DFT results

YTlGeBr6 in P312, No. 149 | LDA (remark: without LO-TO splitting) | highest optical phonon frequency at Γ: 205 cm^-1
SnGe5Se5Te in P3m1, No. 156, pressurized to 1.5 GPa | PET-OMAD-S (machine-learned potential) (remark: without LO-TO splitting) | highest optical phonon frequency at Γ: 195 cm^-1
CdAg2TiS4 in I-4, No. 82, in the MgAg2TiS4 lattice | PBEsol (remark: without LO-TO splitting) | highest optical phonon frequency at Γ: 410 cm^-1
Rh2Cu3 in I4/mmm, No. 139, pressurized to 8 GPa | PBEsol (remark: without LO-TO splitting) | highest optical phonon frequency at Γ: 276 cm^-1
CsSbTeO6 in P312, No. 149 | r2SCAN (remark: without LO-TO splitting) | highest optical phonon frequency at Γ: 680 cm^-1
low-pressure Mg3BN3, -0.75% isotropic strain within the (0001) plane | PET-MAD-S 1.6 (machine-learned potential) (remark: without LO-TO splitting) | highest optical phonon frequency at Γ: 1797 cm^-1
CuAgZnGeS4 in I-4, No. 82, +3.38% shear deformation between [110] and [001] | HISS (remark: without LO-TO splitting) | highest optical phonon frequency at Γ: 400 cm^-1
Ge5Si2C in Cmm2, No. 35 | MACE-MPA-0 (machine-learned potential) (remark: without LO-TO splitting) | highest optical phonon frequency at Γ: 469 cm^-1
LiYLuF7 in Amm2 | PET-MAD-S 1.6+D3(BJ) (machine-learned potential) (remark: without LO-TO splitting) | highest optical phonon frequency at Γ: 538 cm^-1
TiNbP2 in P-3m1 | r2SCAN (remark: without LO-TO splitting) | highest optical phonon frequency at Γ: 391 cm^-1
In2Ga4P3Sb3 in P3m1, No. 156 | r2SCAN (remark: without LO-TO splitting) | highest optical phonon frequency at Γ: 357 cm^-1
L12-ordered AuNi3, in the AuCu3 lattice | HISS (remark: without LO-TO splitting) | highest optical phonon frequency at Γ: 230 cm^-1
HgMn3STe3 in Amm2, No. 38, in the HgZn3STe3 lattice | MACE-MPA-0 (machine-learned potential) (remark: without LO-TO splitting) | highest optical phonon frequency at Γ: 310 cm^-1
Li2GeSe3 in Imm2, No. 44, +2% equibiaxial strain in (001), other strain components zero | r2SCAN (remark: without LO-TO splitting) | highest optical phonon frequency at Γ: 340 cm^-1
Cu2InGaS4 in I-4, +1.5% uniaxial strain along [110], other dimensions held | PBEsol (remark: without LO-TO splitting) | highest optical phonon frequency at Γ: 332 cm^-1
SrAgBi in I41md, No. 109, pressurized to 1 GPa | MACE-MPA-0 (machine-learned potential) (remark: without LO-TO splitting) | highest optical phonon frequency at Γ: 142 cm^-1
Al7P2As3Sb2 in R3m, No. 160 | PET-MAD-S 1.6 (machine-learned potential) (remark: without LO-TO splitting) | highest optical phonon frequency at Γ: 435 cm^-1
NaTlS2 in R3m | PBEsol (remark: without LO-TO splitting) | highest optical phonon frequency at Γ: 257 cm^-1
BeOsSn in I4mm | PET-OMat-S (machine-learned potential) (remark: without LO-TO splitting) | highest optical phonon frequency at Γ: 437 cm^-1
CsKCa2As2 in P4mm, on the lattice of CsKCa2P2 | PBEsol (remark: without LO-TO splitting) | highest optical phonon frequency at Γ: 237 cm^-1
Y6ZnGeN8 in P-42m, No. 111 | r2SCAN (remark: without LO-TO splitting) | highest optical phonon frequency at Γ: 645 cm^-1
InGa4PSb4 in R3m, No. 160 | PBEsol (remark: without LO-TO splitting) | highest optical phonon frequency at Γ: 308 cm^-1
tetragonal GeO2, +2.25% shear deformation between [001] and [110] | r2SCAN (remark: without LO-TO splitting) | highest optical phonon frequency at Γ: 856 cm^-1 [lab value: unstrained GeO2 (rutile-type, P42/mnm): highest zone-centre phonon 873 cm⁻¹ (300 K, micro-Raman spectroscopy)]
AgCuHgSnTe4 in I-4, at 6 GPa | r2SCAN (remark: without LO-TO splitting) | highest optical phonon frequency at Γ: 211 cm^-1
YPtNi in Imma, No. 74 | PBEsol (remark: without LO-TO splitting) | highest optical phonon frequency at Γ: 266 cm^-1
SrPtWO6 in P312, No. 149 | r2SCAN+D3(BJ)-ATM (remark: without LO-TO splitting) | highest optical phonon frequency at Γ: 768 cm^-1
Ga2AlBN4 in P-42m, +1.5% biaxial strain in the (001) plane | r2SCAN (remark: without LO-TO splitting) | highest optical phonon frequency at Γ: 754 cm^-1
Tl2O in P-3m1 | rev-vdW-DF2 (remark: without LO-TO splitting) | highest optical phonon frequency at Γ: 297 cm^-1
Nb2Ni in I4/mcm, No. 140 | HSE06 (remark: without LO-TO splitting) | highest optical phonon frequency at Γ: 336 cm^-1
CaV2O6 in C2/m, No. 12, -4.5% equibiaxial strain in (001), other strain components zero | PBEsol (remark: without LO-TO splitting) | highest optical phonon frequency at Γ: 999 cm^-1 [lab value: unstrained CaV2O6 (C2/m): highest zone-centre phonon 958 cm⁻¹ (powder, Raman spectroscopy)]
RbPtO6Cl in P312 | PBEsol (remark: without LO-TO splitting) | highest optical phonon frequency at Γ: 727 cm^-1
Ti3Co2Ir3 in P-62m, No. 189 | PBEsol (remark: without LO-TO splitting) | highest optical phonon frequency at Γ: 284 cm^-1